First-principles data

Calculations on Be3CdS4 (P-43m) with PET-OMat-S (machine-learned potential) yield a mean lattice thermal conductivity at 300 K of 14.93 W/(m K) and a mean lattice thermal conductivity at 300 K with a single isotope of each element of 15.39 W/(m K). With SevenNet-0 (machine-learned potential), we obtain for Ta2V3W (R-3m) a volume of 15.7 Å³ per atom. Calculations on Ti6Al2C (P4/mmm) with optPBE-vdW yield an energy of formation of -0.46 eV per atom. Calculations on antiperovskite tetracobalt nitride (biaxial ε_∥ = +1.5%, (111) plane) with PBEsol yield a net moment of 1.24 μB per atom. Calculations on Mg3HfZr2Ir3Al3 (Imm2) with HSE06 yield a highest zone-centre vibration of the computed cell of 374.4 cm⁻¹ and an energy of mixing from MgZrIrAl and MgHfIrAl in the F-43m structure of -0.163 meV/atom. With r²SCAN+rVV10, we obtain for Ba2Zn2SiPb (P-6m2) (+2.25% shear deformation between [1-100] and [11-20]) a density of states within about 0.2 eV of the Fermi level of 0.277 states/eV per atom, an energy relative to the unstrained cell of 1.600 meV/atom and a shear stress of 0.719 GPa. Calculations on ordered Sn0.125Ge0.875 (I-42m) with PBEsol yield a lowest optical phonon at the zone centre (negative if imaginary) of 63.05 cm⁻¹. Calculations on ordered Sn0.2Si0.3Ge0.5 (R3m) with PET-OMAD-S (machine-learned potential) yield an elastic constant C44 of 26.64 GPa, a Poisson's ratio (Hill average) of 0.286, a Vickers hardness (empirical estimate) of 4.665 GPa, a longitudinal speed of sound in a polycrystal of 4.661 km/s, a transverse speed of sound in a polycrystal of 2.553 km/s and an elastic Debye temperature of 293.8 K. Calculations on Na2OsZnC6N6 (Fm-3m) with HSE06 yield an onset of strong absorption (10 per μm) of 5.823 eV, a reflectance at 589 nm of 6.724 %, a refractive index at 589 nm of 1.700, an extinction coefficient at 589 nm of 0.000, a refractive index at 193 nm of 1.866 and an extinction coefficient at 193 nm of 1.282. Calculations on Zr4C2AsSe (P-6m2) with r2SCAN yield a volume of 16.5 Å³ per atom. Calculations on LaAg3Zn2 (P6/mmm) (on the lattice of LaPt3Zn2) with HSE06 yield a theoretical band gap of 0.00 eV. Calculations on NbNi3 (Pmmn) with r²SCAN+SOC yield a density of states within about 0.2 eV of the Fermi level of 0.627 states/eV per atom. Calculations on Pd2LiCd5 (Cmmm) with PET-OMat-S (machine-learned potential) (remark: without LO-TO splitting) yield a top optical phonon of 291 cm⁻¹. Calculations on Ca3VO4 (Cmmm) with r²SCAN-L (remark: not the ground state; doubtful) yield a hole mass (harmonic mean over directions) of 6.579 m_e. Calculations on ordered Mg0.2Zn0.8Se (I-4) with HSE06 yield a theoretical smallest direct gap of 2.657 eV. With PET-OMat-S (machine-learned potential), we obtain for RhAlCu6 (P4/mmm) an elastic constant C44 of 91.61 GPa, a Poisson's ratio (Hill average) of 0.340, a longitudinal speed of sound in a polycrystal of 5.108 km/s, a transverse speed of sound in a polycrystal of 2.513 km/s and an elastic Debye temperature of 362.5 K. Calculations on Ca4MgZnP2As2 (Cm) with LDA+U (remark: doubtful: it includes the strain energy of another functional's geometry) yield an energy of mixing from Ca2MgPAs and Ca2ZnPAs in the Cmc21 structure of 5.125 meV/atom. With optB88-vdW, we obtain for tantalum(V) oxide (Pmmn) a volume of 14.1 Å³ per atom. Experiment gives Ta2O5 (Pmmm) a volume of 12.73 Å³/atom (diffraction). Calculations on KBaTi2O6 (Fm-3m) with GAM (remark: doubtful) yield a lowest optical phonon at the zone centre (negative if imaginary) of -272.7 cm⁻¹. With PET-MAD-S 1.6 (machine-learned potential), we obtain for ordered Ba0.5Sr0.5Cu (P4/mmm) a volume of 28.0 Å³ per atom. With HSE06, we obtain for Pb3CdSn2S6 (C2/m) a theoretical smallest direct gap of 0.731 eV. With PBEsol, we obtain for WMnAl (I4mm) (remark: without LO-TO splitting) a top optical phonon of 357 cm⁻¹. Calculations on BaSnAs (P21/m) with LDA (remark: doubtful) yield a density of states within about 0.2 eV of the Fermi level of 0.591 states/eV per atom. With r2SCAN, we obtain for AgBaOH (P4/nmm) a density of 6.767 g/cm³, a mean distance to the nearest neighbour of 2.270 Å, a lattice constant a of 3.918 Å, a lattice constant c of 8.382 Å and a mean distance from the Ag site to its 5 nearest neighbours of 2.111 Å. Calculations on RuPtAgAl (F-43m) with HSE06 yield a theoretical band gap of 0.00 eV. Calculations on Na2AgScCl6 (R-3) with HSE06 yield a theoretical band gap of 4.60 eV. With HSE06, we obtain for ordered Mo0.75W0.25O3 (Cm) a mean distance from W to its 6 nearest neighbours of 1.936 Å and a mean distance from Mo to its 6 nearest neighbours of 1.935 Å. Calculations on In2Ga2PSb3 (P3m1) with r2SCAN yield a lowest optical phonon at the zone centre (negative if imaginary) of 28.99 cm⁻¹. Calculations on Pd2Si3 (P63/mmc) with PBEsol yield an elastic constant C33 of 277.6 GPa, an elastic constant C44 of 4.66 GPa and a Poisson's ratio (Hill average) of 0.451. With HISS, we obtain for Hf2CN4 (P-3m1) a theoretical smallest direct gap of 4.443 eV. Calculations on Cd4Zn3S5Te2 (R3m) with PBEsol yield an energy of formation of -0.54 eV per atom. Calculations on ordered KBr0.25Cl0.75 (Imm2) with r2SCAN yield a hole mass (harmonic mean over directions) of 2.159 m_e, a highest zone-centre vibration of the computed cell of 159.5 cm⁻¹ and an energy of mixing from KCl and KBr in the P63/mmc structure of 3.983 meV/atom.